Crystal, Space group, Case, measured, Theory, Result
trigonal MnCo3Ge2, P-3m1, elements: metals, -, r2SCAN, minimum anti-site pair energy 0.99 eV
cubic gadolinium oxide, -, -, -, "PBEsol ΔSCF, scaled to measurement", estimated lowest 4f→5d absorption energy of Ce³⁺ 2.60 eV
tetragonal Sc2TiAs2, P4/nmm, (001) face, -, r2SCAN, WF 4.10 eV
MgB2C2, Cmce, (001) surface, -, r2SCAN, WF 3.74 eV
tetragonal Y7IrV8O32, I-4, -, -, r2SCANh, ρ 5.17 g/cm^3; energy relative to competing phases 98 meV per atom
monoclinic Cu2VO3(AsO4), Cc, -, -, r2SCAN+U+rVV10, maximum atomic magnetic moment μ_max 0.73 μ_B; saturation magnetisation μ_0M_s 0.00 T; magnetic energy difference ΔE = E_other − E_FM (lowest-energy other order) -5 meV per magnetic atom
BaPd3Hg2, Pmmm, no spin, -, r2SCAN, V/N 22.1 Å³/atom
sphalerite zinc selenide, -, -, "band gap = 2.7 eV (zincblende, 298 K)", HSE06, calculated band gap E_g 2.42 eV
rhombohedral ScHfN2, R-3m, -, -, r2SCAN, Φ for the most stable face and termination at the N-rich extreme 1.94 eV
cubic Ca24Ti3GeO32, Pm-3m, -, -, r2SCANh, magnetic moment 0.00 μ_B/atom
monoclinic Sb8O(NO3)(PO4)7, Cm, -, -, an optimally tuned hybrid (PBE-based), optimally tuned α_SR 24.5 %; position variance ⟨r²⟩ − ⟨r⟩² of the tuning Wannier function 0.99 Å²
orthorhombic YF3, Pnma, Ca on Y's site, -, "the study of a defect (r2SCAN, against HSE06's band edges, with one trapped carrier's self-interaction removed)", E_f(defect) at E_F = (E_V + E_C)/2 for the most favorable chemical potentials -1.81 eV